crystal & symmetry & case & theory & remark & result & measured \\
\hline
Pb4CdTe2Se3 & Cm, monoclinic & - & PET-MAD-S 1.6 (machine-learned potential) & - & highest zone-center phonon frequency of the computed cell 136.4 1/cm & - \\
WSO2 & Cmmm, orthorhombic & - & DFT-r2SCAN & - & DOS within ~0.4 eV of E_F 0.256 states/eV per atom; highest zone-center phonon frequency of the computed cell 930.3 1/cm & - \\
Cu2InGaTe4 & I-4 & - & DFT-HSE06 & - & calculated lowest direct band-gap energy E_dir 1.153 eV & Cu2InGaTe4 (alloy, I-42d): band gap 1.27 eV (film, optical absorption) \\
LiZn2AlSe4 & I-42m, tetragonal & - & DFT-PBEsol & - & elastic constant C13 43.39 GPa; elastic constant C33 71.30 GPa; elastic constant C44 31.82 GPa; ν_VRH 0.308; longitudinal sound speed in the polycrystalline material 4.310 km/s; polycrystalline transverse sound velocity 2.268 km/s & - \\
Sr2MnTeO6 & I4/m & - & PET-OMat-S (machine-learned potential) & not the ground state; without LO-TO splitting & highest phonon wavenumber at q = 0 (without LO–TO splitting) 665 1/cm & - \\
α-rhombohedral B & - & - & BEEF-vdW & - & V/N 7.2 A^3/atom & volume 7.32 Å³/atom (diffraction) \\
Na3VS2Se2 & Fmm2, orthorhombic & - & OFR2 & - & calculated E_gap 0.85 eV & - \\
Ti3HfAl8 & P3m1 & - & DFT-HSE06 & - & DOS within ~0.4 eV of E_F 0.281 states/eV per atom & - \\
In2AlP2As & I-4m2, tetragonal & -0.8% biaxial strain parallel to (001) & DFT (LDA) & - & energy relative to the unstrained structure 0.952 meV per atom; avg. in-plane stress (+ = tension) -0.801 GPa & - \\
Cd2Be2S3Se & R3m & -1.5% uniaxial strain along [1-100] & DFT-r2SCAN & - & total (electronic + ionic) dielectric constant 9.0 & - \\
La2Mn2O3S2 & I4/mmm & on the lattice of La2Fe2O3S2 & r2SCAN+rVV10 & - & net spin moment 1.11 μB per atom & - \\
ordered In0.25Al0.75P & I-42m, tetragonal & - & DFT-HSE06 & - & calculated lowest direct band-gap energy E_dir 2.405 eV & - \\
Rb2Se & Fdd2, orthorhombic & - & DFT-r2SCAN & - & V/N 41.3 A^3/atom & Rb2Se (Fm-3m): volume 42.97 Å³/atom (diffraction) \\
TiNb5 & C2/m, monoclinic & - & DFT-r2SCAN & - & mean first-shell distance at the Nb site 3.021 angstrom & - \\
MgTiCuZn & F-43m, cubic & +3% biaxial strain parallel to (110) & AM05 & - & V/N 15.6 A^3/atom & - \\
La4Y2SnSiC2 & I4/mmm & - & WC & doubtful: it includes the strain energy of another functional's geometry & enthalpy of mixing ΔH_mix from the Fm-3m end members Y6SnSiC2 and La6SnSiC2 32.24 meV per atom & - \\